Sr2RuAlO6 [Fm-3m, no. 225] was studied in HSE12s (remark: not the ground state), where its computed band gap equals 2.37 eV.
Within hybrid DFT (HSE06), K2RhO2F [P-3m1, no. 164] is found to have a computed band gap of 3.23 eV.
When ScN (Fm-3m) is measured, the band gap is 0.9 eV. zinc-blende scandium nitride was studied in AM05, where its computed band gap equals 2.38 eV.
In the lab, unstrained CdTe (F-43m) shows a band gap of 1.5 eV (bulk). Within rMS-RPBEl, CdTe (cadmium telluride) (+1% uniaxial strain along [111], other dimensions held) is found to have a computed band gap of 0.81 eV.
Within BEEF-vdW, K2SnSeTe [P21/m] is found to have a computed band gap of 0.90 eV.
Experiment gives unstrained MgTe (zincblende, F-43m) a band gap of 3.4 eV (direct, low temperature). MgTe (magnesium telluride) [F-43m, no. 216] (+6.75% shear strain between [001] and [110]) was studied in hybrid DFT (HSE06), where its computed band gap equals 3.01 eV.
In experiments on FeGe2 (I4/mcm) at ambient pressure, the band gap is 0 eV (metallic, no gap). FeGe2 (iron digermanide) [I4/mcm, no. 140] (at 6 GPa) was studied in LAK, where its computed band gap equals 0.00 eV.
Within DFT (PBEsol), AgCuTl2S4 [I-42m, no. 121] is found to have a computed band gap of 0.00 eV.
GeSiC [Imm2, no. 44] (+1.5% uniaxial strain along [100]) was studied in vdW-DF3-opt2, where its computed band gap equals 0.00 eV.
Ir2ZnGa [Fm-3m, no. 225] was studied in DFT-LDA, where its computed band gap equals 0.00 eV.
ZrSnSSe3 [P3m1, no. 156] (at 0.5 GPa) was studied in RS-DDH, where its computed band gap equals 1.25 eV.
H2SO4 (sulfuric acid) [C2/c, no. 15] (at 6 GPa) was studied in DD-r2SCANH, where its computed band gap equals 11.38 eV.
CdHg2Zn2Se5 [Imm2] was studied in r2SCAN0, where its computed band gap equals 1.70 eV.
ScPt2Ni [Cmmm, no. 65] was studied in DFT (r2SCAN), where its computed band gap equals 0.00 eV.
Within DFT (r2SCAN), AgTlI2 [I4/mcm] (at 2 GPa) is found to have a computed band gap of 1.71 eV.
WVRu6 [P-6m2, no. 187] was studied in HSEsol, where its computed band gap equals 0.00 eV.
Si3As4 [Fd-3m] was studied in HSE12s, where its computed band gap equals 0.00 eV.
Within hybrid DFT (HSE06), RaSrF2 [R-3m, no. 166] is found to have a computed band gap of 0.00 eV.
Within M06-SX, Sn5S2Se2Te [R3m] is found to have a computed band gap of 0.42 eV.
Within DFT-LDA, SrCa4CdSe6 [C2/m, no. 12] (-1.2% biaxial strain in the (010) plane) is found to have a computed band gap of 1.72 eV.
Si5C3 [Amm2, no. 38] (at 8 GPa) was studied in TM, where its computed band gap equals 0.00 eV.
In experiments on unstrained TiO2 (anatase, I41/amd), the band gap is 3.2 eV (bulk value). Within hybrid DFT (HSE06), anatase titanium dioxide [I41/amd, no. 141] (-0.8% biaxial strain in the (001) plane) is found to have a computed band gap of 3.66 eV.
CaAuSi [P-6m2, no. 187] was studied in HSEsol (remark: doubtful: it relaxed to a cell whose proportions differ from the given one's by over 8%), where its computed band gap equals 0.00 eV.
Au3InSnBi [R3, no. 146] (+1.8% shear strain between [11-20] and [1-100]) was studied in r2SCAN+SOC, where its computed band gap equals 0.00 eV.
Within hybrid DFT (HSE06), Pb3Sn2ZnTe6 [C2/m, no. 12] is found to have a computed band gap of 0.51 eV.
Within SOGGA, Ta2Nb2CN [P3m1] is found to have a computed band gap of 0.00 eV.
Within DFT (PBEsol), HfAlS [P4/nmm, no. 129] (on the lattice of HfGaS) is found to have a computed band gap of 0.00 eV.
Experiment gives unstrained NiAl (CsCl structure, Pm-3m) a band gap of 0 eV (metallic, no gap). Within DFT-LDA, NiAl (nickel monoaluminide) [Amm2, no. 38] (on the lattice of AgAl) is found to have a computed band gap of 0.00 eV.
Within hybrid DFT (HSE06), Sc3Li2Zn [P4/mmm, no. 123] is found to have a computed band gap of 0.00 eV.
Ag2In2TeSe3 [C2, no. 5] was studied in evGW0@r2SCAN, where its computed band gap equals 0.75 eV.
Cr4Ru [I4/m, no. 87] (+2% biaxial strain in the (001) plane, other dimensions held) was studied in hybrid DFT (HSE06), where its computed band gap equals 0.00 eV.
Sc2Zr2CoNiZn2 [I4mm, no. 107] (at 4 GPa) was studied in DFT (PBEsol), where its computed band gap equals 0.00 eV.